Compound	Space group	Method	Calculated band gap [eV]	measured
cubic ordered ScIn$_{0.75}$Al$_{0.25}$	Im$\bar{3}$m, #229	DFT (r2SCAN)	0.00	-
orthorhombic CaMgTi$_2$O$_6$	Pmc2$_1$, #26	hybrid DFT (HSE06)	4.17	-
rhombohedral ZnAlAsSe	R3m, #160	hybrid DFT (HSE06)	2.42	-
rhombohedral YOF	R-3m	DFT (r2SCAN)	5.49	band gap 7.2 eV (powder)
monoclinic Y$_2$Ge$_2$O$_7$	P2$_1$/m, #11	hybrid DFT (HSE06)	5.60	-
orthorhombic LuWN$_2$	Pnma, #62	hybrid DFT (HSE06)	0.00	-
orthorhombic Cu$_2$HgIn$_2$S$_5$	C222$_1$, #20	hybrid DFT (HSE06)	0.94	-
monoclinic Mg$_7$Al$_{22}$O$_{40}$	Cm, #8	hybrid DFT (HSE06)	5.60	-
SrMn2(PO4)2	P-1	r2SCAN+U	3.97	-
CeRu2CP	Cmcm	r2SCAN+rVV10	0.00	-
orthorhombic SiSe	Pnma, #62	QSGW	0.80	-
rhombohedral V$_2$Mo$_2$O$_{11}$	R$\bar{3}$m, #166	hybrid DFT (HSE06)	1.76	-